## AlPS2Te2 (space group C2), -1.5% biaxial strain in the (001) plane
PBE+D3 results
volume per atom: 30 Å³/atom

## PbMgSSe (space group P3m1)
HSEsol results
theoretical electronic band gap: 1.6 eV

## ordered PtNiGe0.5Si1.5 (space group Pm, #6), under biaxial strain of -1% in the (010) plane
DFT-PBE results
distance from silicon to the furthest atom in its first coordination sphere: 2.725 angstrom
ε_zz (z normal to the (010) plane): 1.181 %

## ordered Cd0.5Mg0.5SnO2 (space group Pmm2, #25), at a pressure of 6 GPa
PBE+D3(BJ) results
volume per atom: 15 Å³/atom

## W3Co3SnGeSi2 (space group Pm, #6)
DFT (LDA) results
near-Fermi-level density of states (DOS, window half-width ≈ 0.2 eV): 0.643 states/eV per atom

## chromium diantimonide (CrSb2) (space group Pnn2, #34)
WC results
near-Fermi-level density of states (DOS, window half-width ≈ 0.4 eV): 0.323 states/eV per atom
highest spin magnetic moment among all atomic sites: 2.708 Bohr magnetons
lab value: CrSb2 (orthorhombic marcasite, Pnnm): ordered moment = 1.9 μB (for Cr, neutron diffraction)

## FeCoPtNi (space group Pmmm, #47)
PET-OMat-S (machine-learned potential) results
bulk modulus B: 178 GPa

## cubic double perovskite strontium zinc tungstate, at a pressure of 2 GPa
DFT (r2SCAN) results
lattice parameter a: 7.930 angstrom
density: 6.933 g/cc
mean nearest-neighbour distance: 2.106 angstrom
lab value: Sr2ZnWO6 (Fm-3m) at ambient pressure: a = 7.956 Å (diffraction)